Computed values

trigonal W2Nb2S5Se3 (P3m1), neutral S-on-W antisite defect (next to 3 S and 3 Se), calculated in a cell of 36 atoms; GFN1-xTB (tight binding); density of electronic states g(E) within roughly 0.4 eV on either side of the Fermi level: 0.648 states/eV per atom
orthorhombic Zn2BeS2Se (Imm2), (010) surface, slab thickness = 11.1 Å; GGA-PBE (remark: doubtful: it includes the strain energy of another functional's geometry); specific surface energy: 0.55 J/m2
Ag; PET-MAD-S 1.6 (machine-learned potential); average volume per atom: 17.5 Å³/atom [measured: volume = 17.05 Å³/atom (293 K, diffraction)]
orthorhombic ordered Ta0.5Nb0.5N (Pmm2); GGA-PBE (remark: doubtful: it includes the strain energy of another functional's geometry); E_f: -1.15 eV atom⁻¹
SnGe (F-43m), neutral Sn vacancy, 32-atom cell, Sn-rich; GGA-PBEsol; energy of formation: 2.49 eV
rhombohedral ordered Al0.5Ga0.5N (R-3m), neutral Al-on-Ga antisite defect, relative to the pure elements, supercell of 28 atoms; GGA-PBEsol (remark: doubtful: it includes the strain energy of another functional's geometry); energy of formation: -2.34 eV
cinnabar HgTe (P3121), (10-10) surface, slab thickness = 10.4 Å; HSE06@PBE; calculated electronic band gap: 0.93 eV [measured: bulk HgTe (F-43m): band gap = 0.0 eV (300 K)]
NaKCl2 (R-3m), (11-20) surface, 4.3 Å film; DFT-LDA (remark: doubtful: it includes the strain energy of another functional's geometry); specific surface energy: 0.29 J/m2
cubic Ta-Ru compound TaRu3 (Pm-3m), (111) surface, slab thickness = 8.9 Å; GGA-PBE; vacuum work function: 4.72 eV
orthorhombic TiNbSi4 (titanium niobium silicide) (Amm2), (010) surface, slab thickness = 5.3 Å; GGA-PBEsol; specific surface energy: 2.19 J/m2
tetragonal AlSb (aluminum antimonide) (I-4m2), (100) surface, slab thickness = 10.9 Å; SevenNet-l3i5 (machine-learned potential); specific surface energy: 0.36 J/m2
hexagonal Ti3Se4 (titanium selenide) (P63/m), Te at the Se position (4-fold site), 1 in every 16 substituted; GGA-PBE (remark: doubtful: it includes the strain energy of another functional's geometry); substitution energy: 0.82 eV
trigonal MoGaSi (molybdenum gallium silicide) (P3212), (0001) surface, slab thickness = 8.8 Å; GGA-PBE; specific surface energy: 1.94 J/m2
rhombohedral ScGeSbTe4 (R3m); rev-vdW-DF2; E_f: -0.31 eV atom⁻¹
trigonal MgZn5O6 (magnesium zinc oxide) (P31m), (10-10) surface, slab thickness = 4.9 Å; GGA-PBEsol; E_vac − E_CBM: 4.27 eV
Mo4SeS3Te4, sheet; GGA-PBEsol (remark: doubtful: the cell and its end members may not have kept one structure); mixing enthalpy ΔH_mix with respect to MoSTe and MoSeTe in the same 2D structure: -2.068 meV/atom
Zn2STe (R3m), (11-20) surface, 4.0 Å film; GGA-PBEsol; ionization energy: 5.73 eV
WMoTe4 (Pm), sheet, 2 layers; DFT-LDA; density of electronic states g(E) within roughly 0.2 eV on either side of the Fermi level: 0.233 states/eV per atom
rhombohedral WSSe (R3m), free-standing 2D crystal, layer count 3; PET-OMAD-S+D3(BJ) (machine-learned potential); cleavage energy: 0.97 J/m2
SnGeO4 (P21/c), (001) surface, 10.2 Å film; GGA-PBEsol; calculated electronic band gap: 1.00 eV
Ga2Al3PSb4 (R3m); PET-OMat-S (machine-learned potential); average volume per atom: 28.1 Å³/atom
monoclinic ordered PdGe0.5Si0.5 (P21/m), Zn at the Si position, Zn doping level: 25%; GGA-PBE; density of electronic states g(E) within roughly 0.4 eV on either side of the Fermi level: 0.247 states/eV per atom
YSc4N5 (C2/m); WC; calculated E_LUMO − E_HOMO: 0.000 eV
SnGe2SeTe2 (P3m1); rSCAN; hole conductivity effective mass (directional harmonic mean): 0.051 mₑ
In4SiGe3O14 (R-3m); r2SCAN0 (remark: doubtful: it includes the strain energy of another functional's geometry); mixing energy relative to In2Ge2O7 and In2Si2O7 in the Fd-3m structure: -0.978 meV/atom
Cu3AgI4 (P-43m); GFN1-xTB (tight binding); average volume per atom: 31.1 Å³/atom
rhombohedral Ti2O3 (titanium oxide) (R-3c); DFT-LDA; average volume per atom: 9.9 Å³/atom [measured: volume = 10.44 Å³/atom (diffraction)]
orthorhombic ordered In0.4Al0.6P (Imm2), (100) surface, slab thickness = 6.0 Å; GGA-PBEsol; average nearest-neighbor distance: 2.385 Å; vertical distance between the film's topmost and bottommost nuclei: 4.517 Å; closest atom–atom distance: 2.322 Å
CaAl2Si2-type Cd2BaAs2, (10-11) surface, slab thickness = 10.4 Å; r²SCAN; average nearest-neighbor distance: 2.791 Å; vertical distance between the film's topmost and bottommost nuclei: 10.07 Å; closest atom–atom distance: 2.601 Å
tetragonal BaMn2As2 (barium manganese arsenide) (I4/mmm), Sr at the Ba position, 1 in every 5 substituted; GGA-PBEsol; substitution energy: 0.22 eV
trigonal GaIn3TeSe3 (P3m1), Ge at the In position (next to 1 In and 3 Te), 1 in every 12 substituted; BLYP+D3(BJ) (remark: doubtful: the moment doesn't fit the electron count, so bands are partly filled on this k-mesh); calculated E_LUMO − E_HOMO: 0.000 eV
monoclinic Hf2ZrTiN4 (hafnium zirconium titanium nitride) (C2/m); r²SCAN; a: 10.49 Å; cell parameter along the b axis: 3.174 Å; length of lattice vector c: 5.496 Å; density: 10.17 g/cm³; average nearest-neighbor distance: 2.209 Å; lattice angle β of the conventional cell: 99.96 deg